{"compound": "Li2ReAl", "space_group": "P4/nmm", "method": "r2SCAN", "V/N [Å³/atom]": 16.4}
{"compound": "Cs3BiBr6", "space_group": "Fm-3m", "method": "r2SCAN+rVV10", "V/N [Å³/atom]": 46.4}
{"compound": "monoclinic Pm2O3", "method": "PBEsol", "V/N [Å³/atom]": 15.0}
{"compound": "Cs2MgSn", "space_group": "P3_121", "method": "r2SCAN", "V/N [Å³/atom]": 49.5}
{"compound": "SbSCl9", "space_group": "R-3m", "method": "r2SCAN+D4", "V/N [Å³/atom]": 27.0}
{"compound": "Fr2CsYBr6", "space_group": "Fm-3m", "method": "r2SCAN+rVV10", "V/N [Å³/atom]": 45.2}
{"compound": "Li2MgS2", "space_group": "Cm", "method": "r2SCAN", "V/N [Å³/atom]": 16.6}
{"compound": "P-Ti3AlC", "method": "PBE", "V/N [Å³/atom]": 14.6}
{"compound": "Na2LiAs", "space_group": "P6_3/mmc", "method": "r2SCANh", "V/N [Å³/atom]": 21.4}
{"compound": "Cr3GeN", "space_group": "Pmc2_1", "method": "r2SCAN", "V/N [Å³/atom]": 12.5, "experiment": "Cr3GeN (P-421m): volume 11.59 Å³/atom (diffraction)"}
{"compound": "Rb3GdCl6", "space_group": "P2_1/c", "method": "r2SCAN+rVV10", "V/N [Å³/atom]": 33.4}
{"compound": "CrBrCl2", "space_group": "C2/m", "method": "r2SCAN+U+rVV10", "V/N [Å³/atom]": 23.7}
{"compound": "GdCuGa3", "space_group": "I4mm", "method": "r2SCAN", "V/N [Å³/atom]": 17.8, "experiment": "volume 17.87 Å³/atom (293 K, diffraction)"}
{"compound": "Na4CuO4", "space_group": "Cmcm", "method": "r2SCAN", "V/N [Å³/atom]": 13.8}
{"compound": "Li3Mn2ReO6", "space_group": "C2/m", "method": "r2SCAN+U", "V/N [Å³/atom]": 9.8}
{"compound": "Na2B2F7(BF4)", "space_group": "P1", "method": "PBEsol", "V/N [Å³/atom]": 13.4}